Computed values

Task: estimate the PET-MAD-S 1.6 (machine-learned potential) result for Cu₂MgCl₄ [Aem2] (pressurized to 2 GPa).
Answer: volume 20.7 A^3/atom

Task: estimate the HSE12s result for rhombohedral LaAlO₃ [R3̄c] ([0001], [112̄0] shear strain component = +3%).
Answer: strong-absorption onset (α = 10 μm⁻¹) 6.460 eV, reflectivity at 589 nm 11.38 %, optical constant n at 589 nm 2.018, optical extinction coefficient at a wavelength of 589 nm 0.000, optical constant n at 193 nm 2.689 and optical extinction coefficient at a wavelength of 193 nm 0.115
Experiment gives unstrained LaAlO3 (R-3c) a refractive index of 2 (single crystal, at 611 nm).

Task: estimate the DFT (LDA) result for YWO₄ [Cmmm] (+3% isotropic strain within the (010) plane).
Answer: density of states within about 0.2 eV of the Fermi energy 0.411 states/eV per atom, E_strain 37.01 meV per atom and average in-plane stress (tensile positive) 14.98 GPa

Q: What does HSE12 give for Cs2LiOsC6N6 [Fm-3m] (remark: doubtful: the run may have ended in a false, metastable or unconverged electronic or spin state)?
A: The largest single-site spin moment (m_max) is 0.744 μ_B.

Task: estimate the hybrid DFT (HSE06) result for merenskyite (PdTe₂) (-1.5% isotropic strain within the (101̄0) plane).
Answer: density of states within about 0.2 eV of the Fermi energy 0.376 states/eV per atom, mean Fermi speed 6.861 10⁵ m/s, E_strain 3.641 meV per atom and average in-plane stress (tensile positive) -1.522 GPa

Q: What does v2-sregTM give for Rb₂BaCd₂S₄ [C2/m] (in the Cs₂BaCd₂S₄ lattice) (remark: doubtful)?
A: The orientationally averaged effective hole mass (harmonic average) is 1.338 m_0.

Task: estimate the MACE-MPA-0 (machine-learned potential) result for Y3Co2Sn3 [C2/m].
Answer: volume 22.4 A^3/atom

Q: What does rev-vdW-DF2 give for AlSe₂ [P6₃/mmc]?
A: The energy per atom referenced to the P1 structure is 176.7 meV per atom.

Q: What does HSE06+D3 give for C18H12 [C2/c] (at 1 GPa)?
A: The theoretical band gap is 3.08 eV.
Experiment gives C18H12 (C2/c) at ambient pressure an optical gap of 3.3 eV (20 K, transmission EELS).

Q: What does DFT (LDA) give for HfBi₂Sb [Cmc2₁]?
A: The density of states within about 0.2 eV of the Fermi energy is 0.487 states/eV per atom.

Q: What does MACE-MPA-0+D3(BJ) (machine-learned potential) give for Ba4ZrSn2RuO12 [R-3m] (remark: without LO-TO splitting)?
A: The maximum zone-center phonon frequency (no LO-TO splitting) is 804 cm^-1.

Task: estimate the DFT (LDA) result for Rb2PbF2I4 [I4/mmm].
Answer: orientationally averaged effective hole mass (harmonic average) 0.820 m_0

Task: estimate the DFT (r2SCAN) result for Al₄B₂As₅Sb [P3m1].
Answer: bulk modulus B_0 79 GPa

Q: What does DFT (r2SCAN) give for U₃O₈ [Cmmm] (+2.25% isotropic strain within the (010) plane)?
A: The net magnetic moment μ is 0.18 μ_B/atom.

Task: estimate the DFT (r2SCAN) result for Mn₂Co₃NiAu₂N [Fmm2] (-0.75% isotropic strain within the (001) plane).
Answer: net magnetic moment μ 1.42 μ_B/atom

Q: What does mBEEF give for NaClF [I4/mmm] (+1.6% isotropic strain within the (110) plane)?
A: The orientationally averaged effective hole mass (harmonic average) is 1.936 m_0.

Task: estimate the OFR2 result for PdAuSn₂ [P3̄m1] (pressurized to 2 GPa).
Answer: density of states within about 0.2 eV of the Fermi energy 0.336 states/eV per atom and mean Fermi speed 9.726 10⁵ m/s

Q: What does MS1 give for β1-Cu₃Al [Fm3̄m] (-0.5% strain applied along the [111] axis)?
A: The volume is 11.9 A^3/atom.

Q: What does PET-OMAD-S (machine-learned potential) give for Pb₂Bi₂S₅ [P3m1] (21% unlike-species pairs, P3m1 ordering) (remark: doubtful: it includes the strain energy of another functional's geometry)?
A: The E − E(P3̄m1 order, 29% unlike pairs) is 58.37 meV per atom.

Q: What does DFT (PBEsol) give for Ni₅In₃ [Cmmm]?
A: The volume is 13.7 A^3/atom.

Q: What does MS-B86bl give for YAl3O6 [R-3]?
A: The theoretical direct band gap is 5.530 eV.

Task: estimate the hybrid DFT (HSE06) result for Ba₂NiF₆ [P3̄m1].
Answer: ΔE_f -3.51 eV per atom

Q: What does DFT (r2SCAN) give for Pd2Pb [P63/mmc]?
A: The volume is 18.0 A^3/atom.

Task: estimate the DFT (r2SCAN) result for Cd₂Ge₃O₈ [C2/m] (+2.4% [100] uniaxial strain, lateral dimensions fixed).
Answer: ⟨d_NN⟩ 1.946 Å, minimum distance from O to its nearest neighbors 1.869 Å and largest O–ligand distance in the first coordination shell 2.023 Å